{"formula": "TiAuAl", "sg": "F-43m", "xc": "LDA", "remark": "without LO-TO splitting", "highest Γ-point phonon frequency [cm-1]": 286}
{"formula": "Ag1 La1 Pt1", "sg": "P4/nmm", "xc": "PBEsol", "remark": "without LO-TO splitting", "highest Γ-point phonon frequency [cm-1]": 138}
{"formula": "MgCuNiAl", "sg": "F-43m", "xc": "HSE06", "remark": "without LO-TO splitting", "highest Γ-point phonon frequency [cm-1]": 319}
{"formula": "Cs1 Li2 Sb1", "sg": "Amm2", "xc": "SevenNet-0 (machine-learned potential)", "remark": "without LO-TO splitting", "highest Γ-point phonon frequency [cm-1]": 438}
{"formula": "titanium monofluoride", "sg": "R-3m", "case": "at 1.5 GPa", "xc": "rVV10", "remark": "without LO-TO splitting", "highest Γ-point phonon frequency [cm-1]": 519}
{"formula": "Ga1 In2 Zr1", "sg": "I4/mmm", "xc": "PET-MAD-S 1.6 (machine-learned potential)", "remark": "without LO-TO splitting", "highest Γ-point phonon frequency [cm-1]": 191}
{"formula": "In1 Pd3", "sg": "Pm-3m", "case": "+2% uniaxial strain along [001]", "xc": "optB88-vdW", "remark": "without LO-TO splitting", "highest Γ-point phonon frequency [cm-1]": 193}
{"formula": "Cl4 In1 K2 Rb1", "sg": "P2/m", "case": "+1.5% biaxial strain in the (001) plane", "xc": "r2SCAN", "remark": "without LO-TO splitting", "highest Γ-point phonon frequency [cm-1]": 146}
{"formula": "Ag1 As1 Ca1 O4", "sg": "I-4", "xc": "MACE-MPA-0 (machine-learned potential)", "remark": "without LO-TO splitting", "highest Γ-point phonon frequency [cm-1]": 773}
{"formula": "Al1 Cu2 S4 Tl1", "sg": "I-42m", "xc": "PBEsol", "remark": "without LO-TO splitting", "highest Γ-point phonon frequency [cm-1]": 449}
{"formula": "Mg3 Pd6 Ti2 Zr1", "sg": "Immm", "xc": "PBEsol", "remark": "without LO-TO splitting", "highest Γ-point phonon frequency [cm-1]": 299}
{"formula": "Hg3Cd2Se5", "sg": "R3m", "xc": "Stillinger-Weber (force field)", "remark": "without LO-TO splitting", "highest Γ-point phonon frequency [cm-1]": 254}
{"formula": "cubic perovskite strontium metasilicate", "xc": "B3PW91", "remark": "without LO-TO splitting", "highest Γ-point phonon frequency [cm-1]": 632}
{"formula": "As1 Mg5 P7", "sg": "Cm", "xc": "r2SCAN", "remark": "without LO-TO splitting", "highest Γ-point phonon frequency [cm-1]": 506}
{"formula": "SnZrCl6", "sg": "R-3", "xc": "HSEsol", "remark": "without LO-TO splitting", "highest Γ-point phonon frequency [cm-1]": 333}
{"formula": "ordered Zr0.5Ti0.5NiGe2", "sg": "P4mm", "case": "at 20 GPa", "xc": "MACE-MPA-0 (machine-learned potential)", "remark": "without LO-TO splitting", "highest Γ-point phonon frequency [cm-1]": 325}
{"formula": "MgZnTe2", "sg": "P-4m2", "case": "+1.5% biaxial strain in the (100) plane, other dimensions held", "xc": "PBEsol", "remark": "without LO-TO splitting", "highest Γ-point phonon frequency [cm-1]": 265}
{"formula": "r-boron nitride", "sg": "R3m", "case": "+1% biaxial strain in the (0001) plane", "xc": "LDA", "remark": "without LO-TO splitting", "highest Γ-point phonon frequency [cm-1]": 1361, "experiment": "unstrained BN (rhombohedral, ABC stacking, R3m): highest zone-centre phonon = 1366 cm⁻¹ (powder, Raman spectroscopy)"}
{"formula": "ordered MgSe0.5Te0.5", "sg": "R3m", "case": "-3.6% biaxial strain in the (0001) plane, other dimensions held", "xc": "PET-OMat-S (machine-learned potential)", "remark": "without LO-TO splitting", "highest Γ-point phonon frequency [cm-1]": 316}
{"formula": "Ni1 Ru5", "sg": "P4/mmm", "case": "on the lattice of Fe5Ni", "xc": "PBEsol", "remark": "without LO-TO splitting", "highest Γ-point phonon frequency [cm-1]": 337}
{"formula": "ordered Ba0.8Ca0.2Te", "sg": "I4/mmm", "xc": "PET-OMat-S (machine-learned potential)", "remark": "without LO-TO splitting", "highest Γ-point phonon frequency [cm-1]": 158}
{"formula": "Al1 B1 Te4 Zn1", "sg": "I-4", "xc": "SevenNet-0 (machine-learned potential)", "remark": "without LO-TO splitting", "highest Γ-point phonon frequency [cm-1]": 491}
{"formula": "F2 La1 Lu3 N2 Se2", "sg": "Cm", "case": "-1% biaxial strain in the (010) plane", "xc": "PBEsol", "remark": "without LO-TO splitting", "highest Γ-point phonon frequency [cm-1]": 592}
{"formula": "niobium monosulfide", "sg": "P-6m2", "xc": "SevenNet-0 (machine-learned potential)", "remark": "without LO-TO splitting", "highest Γ-point phonon frequency [cm-1]": 271}
{"formula": "ordered GaAs0.4Sb0.6", "sg": "Imm2", "xc": "r2SCAN", "remark": "without LO-TO splitting", "highest Γ-point phonon frequency [cm-1]": 253}
{"formula": "Ac1 Ga1 O4 Sr1", "sg": "I4mm", "xc": "PBEsol", "remark": "without LO-TO splitting", "highest Γ-point phonon frequency [cm-1]": 614}
{"formula": "cubic barium fluoride", "sg": "Fm-3m", "xc": "PET-OMat-S (machine-learned potential)", "remark": "without LO-TO splitting", "highest Γ-point phonon frequency [cm-1]": 236, "experiment": "highest zone-centre phonon = 240.9 cm⁻¹ (fluorite, single crystal, 300 K, Raman spectroscopy)"}
{"formula": "Ge1 Ti1 V1", "sg": "Pmm2", "xc": "SevenNet-0 (machine-learned potential)", "remark": "doubtful: it relaxed to a cell whose proportions differ from the given one's by over 8%; without LO-TO splitting", "highest Γ-point phonon frequency [cm-1]": 272}
{"formula": "ordered Cs0.5K0.5Br0.5I0.5", "sg": "R3m", "case": "+2% uniaxial strain along [0001]", "xc": "r2SCAN", "remark": "without LO-TO splitting", "highest Γ-point phonon frequency [cm-1]": 113}
{"formula": "Ni1 Ti1 Zr1", "sg": "I4mm", "xc": "PBEsol", "remark": "without LO-TO splitting", "highest Γ-point phonon frequency [cm-1]": 265}
{"formula": "Zr2Ni2AlSb", "sg": "I-42d", "xc": "PBEsol", "remark": "without LO-TO splitting", "highest Γ-point phonon frequency [cm-1]": 325}
{"formula": "Ag2ZnSnSe3S", "sg": "Cm", "xc": "PET-MAD-S 1.6 (machine-learned potential)", "remark": "without LO-TO splitting", "highest Γ-point phonon frequency [cm-1]": 295}